According to r2SCAN meta-GGA, YCuSi in I41md has an average volume per atom of 18.8 Å³/atom. In the lab, YCuSi (P63/mmc) shows a volume of 18.49 Å³/atom (diffraction). According to r2SCAN meta-GGA, Na3Mg3CuPb2 in P-62m has an average volume per atom of 24.2 Å³/atom. According to DFT (PBE), BeRu in No. 221 has an average volume per atom of 10.8 Å³/atom. According to r2SCAN meta-GGA, Tc2BH in R-3m has an average volume per atom of 9.1 Å³/atom. At the r2SCAN meta-GGA level, Pd₂NbTa₂ in No. 139 shows an average volume per atom of 16.7 Å³/atom. According to r2SCAN meta-GGA, LaBa₂SbO₆ in No. 148 has an average volume per atom of 16.2 Å³/atom. According to r2SCAN meta-GGA, Pd₂Li₇ in No. 164 has an average volume per atom of 14.9 Å³/atom. According to r2SCAN meta-GGA, PtMnLa₂O₆ in No. 148 has an average volume per atom of 12.7 Å³/atom. At the r2SCAN meta-GGA level, AgLaO₂ in No. 156 shows an average volume per atom of 17.4 Å³/atom. According to r2SCAN meta-GGA, Ti₄ON₃ in No. 166 has an average volume per atom of 9.6 Å³/atom. At the r2SCAN+rVV10 level, Ti₅AlC₃H in No. 156 shows an average volume per atom of 11.6 Å³/atom. According to r2SCAN+rVV10, PtRb₂H₃At₃ in No. 157 has an average volume per atom of 30.9 Å³/atom. According to DFT (PBEsol), Zn₂PtLa₆ in No. 189 has an average volume per atom of 27.6 Å³/atom. According to r2SCAN meta-GGA, InGa3Se6 in P1 has an average volume per atom of 26.5 Å³/atom. At the r2SCAN+rVV10 level, yttrium oxyiodide (YOI) in No. 129 shows an average volume per atom of 23.6 Å³/atom. According to r2SCAN meta-GGA, U₃ThB₈ in No. 191 has an average volume per atom of 11.7 Å³/atom. According to r2SCAN+rVV10, Pb₂InSc in No. 123 has an average volume per atom of 25.3 Å³/atom. At the r2SCAN meta-GGA level, Hf₂NS in No. 194 shows an average volume per atom of 14.4 Å³/atom. According to r2SCAN meta-GGA, TcW₄Ti₂ in No. 38 has an average volume per atom of 15.6 Å³/atom. According to r2SCAN+rVV10, Ta₃TeSe₅ in No. 156 has an average volume per atom of 22.9 Å³/atom. According to r2SCAN+rVV10, SnGeSe2 in P4/mmm has an average volume per atom of 24.4 Å³/atom. According to r2SCAN+rVV10, CeBaNaSbO₆ in No. 216 has an average volume per atom of 14.7 Å³/atom. According to r2SCAN meta-GGA, Tm3ScTe6 in Fdd2 has an average volume per atom of 33.0 Å³/atom. At the r2SCAN meta-GGA level, InHgTi₆ in No. 200 shows an average volume per atom of 17.6 Å³/atom.